Computed values

Compound	Space group	Case	observed	Method	Volume per atom [Å^3/atom]
In2Ga2P3As	P3m1, No. 156	-	-	HSE06	23.7
Ge3S5Se	Cm	-	-	HSE06+D3(BJ)	19.2
Rb2GaScO4	P2/m, No. 10	-	-	r2SCAN	13.9
InTe	Immm	-	InTe (Fm-3m): volume = 29.22 Å³/atom (diffraction)	PBEsol	28.9
In6P3AsSb2	P3m1	-0.5% uniaxial strain along [1-100]	-	PBEsol	28.7
ordered GaTe0.5Se0.5	P-6m2, No. 187	-2.4% strain applied along the [11-20] axis	-	vdW-DF2	31.0
YPd4Ag	F-43m, No. 216	-	-	MS2	17.2
Ta2VN3	Cm, No. 8	-	-	HSE06	10.0
SrP	C2/m, No. 12	-	SrP (P-62m): volume = 28.14 Å³/atom (diffraction)	PBEsol	25.5
Ni6In2C	Fm-3m	-	-	r2SCAN	11.8
Ga2AlBSb4	P3m1, No. 156	-	-	rev-vdW-DF2	27.2
Sb2Ge2O7	C2/m, No. 12	under an applied pressure of 12 GPa	-	MACE-MPA-0 (machine-learned potential)	11.8
cubic perovskite SrSiO3	-	-	SrSiO3 (C2/c): volume = 14.87 Å³/atom (293 K, diffraction)	HSE06	9.7
HZnOF	Pnma, No. 62	-	volume = 9.38 Å³/atom (diffraction)	PBEsol	9.4
3C-BaOsO3	-	under an applied pressure of 16 GPa	-	r2SCAN+SOC	12.1
Li2Pb	Cmcm, No. 63	-	-	PBEsol	19.9